Measurements on MnWO4 (P2/c) find an ordered moment of 4.5 μB (wolframite, monoclinic P2/c, for Mn, 9 K, neutron diffraction). Within r2SCAN+U, monoclinic manganese tungsten oxide (MnWO4) (P2/c) is found to have a maximum local magnetic moment of 4.18 μB, a μ_0M_s of 0.00 T and an energy advantage of parallel spin alignment over the best alternative arrangement of -6 meV per magnetic atom.
tetragonal Y2BiO2 (I4/mmm) was studied in r2SCAN+rVV10, where its ρ equals 6.98 g/cm^3, its ΔE vs. competing phases equals -71 meV per atom, its E_coh per atom equals 6.38 eV per atom and its density of states at the Fermi energy equals 0.12 per eV per atom.
orthorhombic Ti3GeN (Cmcm) was studied in isotropic Eliashberg theory in r2SCAN, where its superconducting critical temperature T_c (isotropic Migdal–Eliashberg, r2SCAN, with any spin–orbit coupling correction) equals 0.0 K.
Within r²SCAN, the (001) surface of Ag2CdZn3Ga2Se8 (P1) is found to have a surface energy of 0.33 J/m2.
In experiments on AlTaO4 (C2/m), the thermal conductivity is 3.9 W/(m K) (polycrystal, 94.5% dense, 298 K, laser flash with DSC heat capacity). monoclinic aluminum orthotantalate (AlTaO4) (C2/m) was studied in r²SCAN, where its κ_L along a at 300 K (BTE, r2SCAN) equals 15.01 W m⁻¹ K⁻¹, its lattice contribution to the thermal conductivity along b at 300 K (Boltzmann transport, r2SCAN meta-GGA) equals 23.00 W m⁻¹ K⁻¹, its κ_ph ∥ c (300 K, BTE, r2SCAN) equals 15.43 W m⁻¹ K⁻¹, its phonon mean-free-path at a normalised accumulated thermal conductivity of 0.5 at 300 K (Peierls–Boltzmann equation, r²SCAN) equals 101.0 nm, its direction-averaged phonon thermal conductivity of the isotopically pure crystal at 300 K from the Boltzmann transport equation with r2SCAN equals 17.85 W m⁻¹ K⁻¹ and its 4-phonon to total scattering rate ratio for heat-carrying modes (phonon BTE, r2SCAN, 300 K) equals 3.0 %.
Within PBEsol, with the gap widened to HSE06's, monoclinic CdSiAsP (Cc) (carriers: holes) is found to have a high-frequency dielectric constant with the band gap corrected to the HSE06 value of 10.5 and a static dielectric constant with the band gap corrected to the HSE06 value of 13.1.
monoclinic Sc2Fe2Si2C (C2/m) was studied in r²SCAN (remark: the magnetic order is undecided), where its maximum local magnetic moment equals 0.35 μB, its μ_0M_s equals 0.00 T, its absolute value of the spin polarization at E_F equals 0.00 % and its energy advantage of parallel spin alignment over the best alternative arrangement equals -3 meV per magnetic atom.
monoclinic Ba3In2P4 (C2/c) was studied in r²SCAN, where its calculated minimum direct energy gap equals 1.53 eV.
SmAg3Se3 (R-3) was studied in HSE06 (remark: 4f levels left out), where its calculated minimum direct energy gap equals 1.59 eV.
Within r2SCAN+rVV10, monoclinic tin oxalate (SnC2O4) (C2/c) is found to have a V/N of 13.3 Å³/atom.
Ti2CN (Imma) was studied in PBEsol, where its enthalpy of formation equals -1.45 eV per atom.
Within HSE06, tetragonal BeZnGe2As4 (I-42m) is found to have a calculated bandgap energy of 0.49 eV.
Within G0W0@r2SCAN, rhombohedral Mg2NiZn3 (R-3m) is found to have a G0W0 electron lifetime at 2 eV of 9.6 fs, a λ_IMFP of electrons at an energy of 2 eV (G0W0) of 7.9 nm, a λ_IMFP of electrons at an energy of 5 eV (G0W0) of 2.9 nm, a quasihole lifetime at 2 eV from one-shot GW of 5.0 fs and a G0W0 hole inelastic mean free path at 2 eV of 0.7 nm.
Ga3SiCN3 (P3m1) (temperature: 300) was studied in r²SCAN, where its κ_ph ∥ c (300 K, BTE, r2SCAN) equals 119.77 W m⁻¹ K⁻¹.
orthorhombic NaRh2O4 (Pnma) was studied in r²SCAN, where its modulus of elasticity in shear equals 78 GPa and its Young's modulus (Y) equals 204 GPa.
Within r²SCAN, Ti6ON (P-31c) is found to have a modulus of elasticity in shear of 78 GPa and a Young's modulus (Y) of 203 GPa.